tetragonal ordered CdS₀.₅Se₀.₅ in P4̄m2, biaxially strained by +4.5% in the (001) plane by Stillinger-Weber (force field) -> average volume per atom 27.6 Å3/atom
TaMoS3Se in P3m1 by DFT (LDA) -> electronic DOS in a window of about ±0.2 eV centered on the Fermi energy 0.418 states/eV per atom
Ti2GeO2 in I-4m2 by SevenNet-0+D3(BJ) (machine-learned potential) (remark: doubtful: it relaxed to a cell whose proportions differ from the given one's by over 8%) -> average volume per atom 15.8 Å3/atom
MoIn2B2 in Imm2 by DFT (LDA) (remark: doubtful: it includes the strain energy of another functional's geometry) -> ΔEf 0.40 eV/atom
rhombohedral Sc₂OSeTe in R3m by DFT-PBE -> electronic DOS in a window of about ±0.4 eV centered on the Fermi energy 0.157 states/eV per atom
Ba3SrO4 in Pm-3m by DFT-HSE06 -> computed E_gap 3.51 eV
B1 AgCl, with the lattice vectors of NaCl by DFT-PBEsol -> mean distance to the closest neighbouring atom 2.802 Å, mean distance d_avg of the 6 nearest atoms from the Ag site 2.802 Å
La4Sb3 in I-43d by DFT-r2SCAN -> electronic DOS in a window of about ±0.4 eV centered on the Fermi energy 0.921 states/eV per atom
Sn4Ge3C in Pm by DFT-PBE -> crystal density 5.553 g/cm^3, mean distance to the closest neighbouring atom 2.372 Å, a 7.244 Å, lattice parameter b 4.147 Å, unit cell dimension c 7.433 Å, β (conventional cell) 109.3 °
hexagonal MoWS₂Te₂ in P6̄m2 by r²SCAN+rVV10 -> lowest zone-centre optic mode frequency (negative when imaginary) 24.31 cm⁻¹
monoclinic GaCuI₃Br in Cm by DFT (LDA) -> average volume per atom 28.4 Å3/atom
orthorhombic InScYN₃ in Imm2, with the lattice vectors of YScGaN₃ by DFT-r2SCAN -> computed E_gap 1.58 eV
trigonal ordered In₀.₅Al₀.₅As in P3m1, +3.6% strain applied along the [0001] axis by GLLB-SC -> hole conductivity effective mass (directional harmonic mean) 0.173 m_0
TaMo3S8 in P-6m2, -1.5% biaxial strain in the (0001) plane by optB88-vdW -> electronic DOS in a window of about ±0.4 eV centered on the Fermi energy 0.174 states/eV per atom
cubic CoSrO₃ by DFT-PBEsol -> a 3.781 Å, crystal density 5.977 g/cm^3, mean distance to the closest neighbouring atom 2.047 Å, shortest Sr–neighbor distance in the first coordination shell 2.674 Å, longest Sr–neighbour distance in the first coordination sphere 2.674 Å; vs measured: a = 3.829 Å (cubic perovskite), density 5.605 g/cm³ (perovskite, from unit-cell volume)
rhombohedral VAuC₂O₆ in R3̄ by DFT (LDA) -> electronic DOS in a window of about ±0.2 eV centered on the Fermi energy 0.520 states/eV per atom, spin polarization near the Fermi level 100 %, maximum local spin moment 1.802 μ_B